Simulation summary

compound, space group, system, method, remark, result, observed
ordered CdS0.75Te0.25, P3m1, -, DFT (PBEsol), -, cell volume per atom 27 Å³/atom, -
tungsten disulphide, -, "two-dimensional structure, uniaxial strain of +1.6% in the sheet plane, transverse to the shortest primitive vector", GLLB-SC, -, calculated lowest direct bandgap 2.316 eV, -
Cs2NaCoF6, Fm-3m, -, TPSS, -, DOS within ~0.2 eV of E_F 0.757 states/eV per atom; spin polarisation in the vicinity of the Fermi level -100 %; largest on-site spin moment 3.102 Bohr magnetons, -
Co1 Ni4 Ru3, P2/m, "+2.25% shear, axes [001] and [010]", DFT (PBEsol), -, magnetization M 0.3 Bohr magnetons per atom, -
cubic gallium(III) nitride, -, -, Stillinger-Weber (force field), doubtful: it includes the strain energy of another functional's geometry, relative energy vs. the P63mc polymorph -387.8 meV per atom, -
cubic perovskite BaNbO3, Pm-3m, -, DFT (PBE), -, K_0 169 GPa, -
RbV2O5, Pmmn, -, DFT (PBEsol), -, K_0 43 GPa, -
Cd3 Hg1 S1 Te3, Pmm2, -, B3LYP, -, calculated VBM–CBM gap 1.2 eV, -
Be2 Mg1 P2, P-3m1, [11-20] axis strained uniaxially by -1.6%, DFT-LDA, -, cell volume per atom 14 Å³/atom, -
Sb8 Te9, R-3m, [11-20] axis strained uniaxially by +2%, revPBE+D3(BJ), -, cell volume per atom 31 Å³/atom, "unstrained Sb8 Te9 (R-3m): volume 31.85 Å³/atom (293 K, diffraction)"
Ba2 Bi1 O6 Ta1, P4/mmm, -, DFT (r2SCAN), -, cell volume per atom 16 Å³/atom, -
SnSi9, I-4, -, PET-OMat-S (machine-learned potential), -, Hill-averaged shear modulus G_H 53.77 GPa; E_VRH 131.7 GPa; elastic stiffness constant C11 141.9 GPa; elastic stiffness constant C12 43.64 GPa; elastic stiffness constant C13 53.19 GPa; elastic stiffness constant C33 134.5 GPa, -
Ge1 Hf3 O8, P2/m, -, hybrid DFT (HSE06), -, calculated lowest direct bandgap 4.090 eV, -
ZrS2, P-3m1, on the lattice of TiS2, PBE+D3(BJ), -, frequency of the lowest Γ-point optical mode (negative values denote imaginary frequencies) 170.6 cm⁻¹, -
ordered W0.5Mo0.5O3, Amm2, -, DFT (PBE), doubtful, ε(0) 118, -
4H-Ge, P63/mmc, -2% biaxial strain in the (0001) plane, PET-OMAD-S (machine-learned potential), without LO-TO splitting, highest optical phonon frequency at Γ 294 cm⁻¹, "Ge (Fd-3m): highest zone-centre phonon 300 cm⁻¹ (at room temperature, by Raman spectroscopy, on intrinsic Ge)"